Calculations on cubic boron arsenide (F-43m, No. 216) with GGA-PBEsol yield a cell volume per atom of 13.6 Å3/atom. Measurements on BAs (F-43m) find a volume of 13.63 Å³/atom (diffraction).
With HISS, we obtain for La6BiO12 (R-3, No. 148) a cell volume per atom of 16.3 Å3/atom.
With AM05, we obtain for germanium (Ge) (Cmmm, No. 65) a cell volume per atom of 18.4 Å3/atom. Experimentally, Ge (Fd-3m) has a volume of 22.63 Å³/atom (diffraction).
Calculations on Cs2Li4Br5Cl (I-42m) with DFT-LDA yield a cell volume per atom of 26.3 Å3/atom.
With PET-OMat-S (machine-learned potential), we obtain for Ba2Sr2Zn (P4/mmm) a cell volume per atom of 52.8 Å3/atom.
With SCAN+rVV10, we obtain for Ga2AlBAs4 (P-42m, No. 111) a cell volume per atom of 20.1 Å3/atom.
With GGA-PBEsol, we obtain for TlInBr2Cl (P1, No. 1) a cell volume per atom of 33.8 Å3/atom.
Calculations on NaCaP (F-43m) with GGA-PBEsol yield a cell volume per atom of 25.2 Å3/atom.
Calculations on CrAu4 (C2/m) (+4.5% biaxial strain in the (001) plane) with HISS yield a cell volume per atom of 17.8 Å3/atom.
Calculations on Al3InNP2As (Pm, No. 6) with SOGGA11 yield a cell volume per atom of 19.0 Å3/atom.
With DFT-LDA, we obtain for MgHg3SeSTe2 (Pm, No. 6) a cell volume per atom of 29.6 Å3/atom.
With MS-PBEl, we obtain for CoB (P63/mmc) a cell volume per atom of 8.0 Å3/atom. Experiment gives CoB (Pnma) a volume of 7.86 Å³/atom (diffraction).
Calculations on In5As4Sb (R3m) (at 0.5 GPa) with r²SCAN0 yield a cell volume per atom of 28.9 Å3/atom.
Calculations on TiWPtAl3 (Amm2, No. 38) with PET-MAD-S 1.6 (machine-learned potential) yield a cell volume per atom of 15.1 Å3/atom.
With DFT-LDA, we obtain for ferroelectric lithium tantalate (R3c, No. 161) a cell volume per atom of 10.2 Å3/atom. When LiTaO3 (R3c) is measured, the volume is 10.57 Å³/atom (293 K, diffraction).
Calculations on Sr2AuSb (P4/mmm) with PET-OMAD-S (machine-learned potential) yield a cell volume per atom of 29.1 Å3/atom.
With r²SCAN+rVV10, we obtain for Ag2ZnSiO4 (I-42m, No. 121) a cell volume per atom of 12.6 Å3/atom. Experiment gives Ag2ZnSiO4 (Pc) a volume of 12.98 Å³/atom (diffraction).
With r²SCAN+rVV10, we obtain for titanium dioxide (TiO2) (Fd-3m, No. 227) a cell volume per atom of 12.1 Å3/atom. Experimentally, TiO2 (P42/mnm) has a volume of 10.40 Å³/atom (diffraction).
With optB88-vdW, we obtain for Ni2CuGa (P4/mmm, No. 123) a cell volume per atom of 11.7 Å3/atom.
With SG4, we obtain for K3H2F (Immm, No. 71) (at 3 GPa) a cell volume per atom of 18.6 Å3/atom.
With HSE, we obtain for hafnium monosilicide (HfSi) (Cmcm, No. 63) a cell volume per atom of 16.9 Å3/atom. When HfSi (Pnma) is measured, the volume is 16.97 Å³/atom (diffraction).
With GGA-PBEsol, we obtain for Nb2Al (I4/mcm, No. 140) a cell volume per atom of 17.0 Å3/atom.
Calculations on K2Li2SeTe (P4mm, No. 99) (+1.2% uniaxial strain along [110]) with PET-OMat-S (machine-learned potential) yield a cell volume per atom of 27.9 Å3/atom.
Calculations on Mg2TaIn (P4/mmm, No. 123) with r²SCAN+SOC yield a cell volume per atom of 19.4 Å3/atom.
Calculations on cesium tantalate (CsTaO3) (Pm-3m, No. 221) with r²SCAN yield a cell volume per atom of 13.9 Å3/atom.
Calculations on BaAgP (Cmcm, No. 63) with HSE yield a cell volume per atom of 26.2 Å3/atom. In the lab, BaAgP (P63/mmc) shows a volume of 25.76 Å³/atom (diffraction).
With r²SCAN, we obtain for PtAu3 (C2/m, No. 12) (+1.2% biaxial strain in the (001) plane) a cell volume per atom of 17.0 Å3/atom.
Calculations on rocksalt indium monotelluride (+1.2% biaxial strain in the (111) plane) with rSCAN yield a cell volume per atom of 30.7 Å3/atom. In the lab, unstrained InTe (Fm-3m) shows a volume of 29.22 Å³/atom (diffraction).
With PET-OMat-S+D3(BJ) (machine-learned potential), we obtain for In3Al2P2As3 (R3m, No. 160) (+1% biaxial strain in the (0001) plane) a cell volume per atom of 25.3 Å3/atom.
Calculations on PbTi2SnO6 (Amm2) (+3.6% biaxial strain in the (001) plane) with mBEEF (remark: doubtful: it relaxed to a cell whose proportions differ from the given one's by over 8%) yield a cell volume per atom of 14.2 Å3/atom.
With vdW-DF2, we obtain for Pt3Se4Te2 (P-3m1) a cell volume per atom of 26.5 Å3/atom.
With HSE, we obtain for TaW2Ti (Imm2) a cell volume per atom of 16.5 Å3/atom.